Computed values

AgInTe2O8 (C2/m), +3% biaxial strain in the (001) plane
functional: PET-MAD-S 1.6 (machine-learned potential)
remark: doubtful: it relaxed to a cell whose proportions differ from the given one's by over 8%
V/N: 16.4 Å3/atom

YScIn6 (P4/mmm)
functional: MS0
V/N: 23.8 Å3/atom

rhombohedral C5P4 (R3c, No. 161), under 1.5 GPa pressure
functional: rVV10
V/N: 18.7 Å3/atom

cubic perovskite BaMoO3
functional: PBEsol+U
V/N: 12.9 Å3/atom

rhombohedral Na2CdSnCl6 (R3, No. 146)
functional: PBEsol
V/N: 25.9 Å3/atom

HgAl2Se2 (R-3m)
functional: PET-OMAD-S (machine-learned potential)
remark: doubtful: it relaxed to a cell whose proportions differ from the given one's by over 8%
V/N: 26.3 Å3/atom

cubic aluminium nitride (Fm-3m, No. 225), under 5 GPa pressure
functional: r2SCAN
V/N: 8.1 Å3/atom
expt.: AlN (P63mc) at ambient pressure: volume = 10.43 Å³/atom (diffraction)

tetragonal Hf4Sb3AsBi4 (I4mm, No. 107)
functional: PBEsol
V/N: 24.8 Å3/atom